First-principles data

KBiTi2O6 in P4/mmm, at 5 GPa
functional: DFT (r2SCAN)
remark: doubtful
hole effective mass (harmonic mean over directions): 1.512 mₑ

KF in Fm-3m
functional: r2SCAN+D4
average volume per atom: 18.6 Å³ per atom
experimental value: volume 19.11 Å³/atom (diffraction)

Bi₂ScFeO₆ (bismuth scandium iron oxide) in Cm
functional: DFT (PBE)
average volume per atom: 14.8 Å³ per atom

PbAlGeH in P3m1, +3% uniaxial strain along [0001]
functional: DFT (LDA)
average volume per atom: 18.0 Å³ per atom